optB88-vdW run on spinel CuRh2S4 (space group Fd-3m) finished: average volume per atom = 17 A^3/atom [lab value: volume 16.76 Å³/atom (diffraction)]
revPBE+D3 run on TiBr4 (space group Pa-3) finished: average volume per atom = 33 A^3/atom [lab value: volume 35.67 Å³/atom (diffraction)]
AM05 run on hercynite (FeAl2O4) finished: average volume per atom = 10 A^3/atom [lab value: volume 9.69 Å³/atom (diffraction)]
HSE06+D3 run on Cr3Si-type Mo3Si finished: average volume per atom = 14 A^3/atom [lab value: volume 14.61 Å³/atom (diffraction)]
vdW-DF-cx run on TiOBr (space group Pmmn, orthorhombic) finished: average volume per atom = 18 A^3/atom [lab value: volume 18.77 Å³/atom (diffraction)]
PBEsol, at 300 K with vibrations, on the crystal relaxed again in that run on C15 MgCu2 finished: average volume per atom = 14 A^3/atom [lab value: volume 14.42 Å³/atom (diffraction)]
optB86b-vdW run on skutterudite IrSb3 finished: average volume per atom = 26 A^3/atom [lab value: volume 24.76 Å³/atom (diffraction)]
PBE0 run on kagome Fe3Sn2 finished: average volume per atom = 17 A^3/atom
PBE+D3 run on BaMn2As2 (space group I4/mmm, tetragonal) finished: average volume per atom = 21 A^3/atom
BEEF-vdW run on rhombohedral Bi2Te3 finished: average volume per atom = 38 A^3/atom [lab value: volume 33.95 Å³/atom (diffraction)]
optB86b-vdW run on T1-Mo5Si3 finished: average volume per atom = 14 A^3/atom [lab value: volume 14.17 Å³/atom (diffraction)]
HSE06 run on A15 Ti3Au (remark: in a magnetic state that probably isn't this functional's lowest, since another run in it finds one of lower formation energy) finished: average volume per atom = 16 A^3/atom [lab value: volume 16.54 Å³/atom (diffraction)]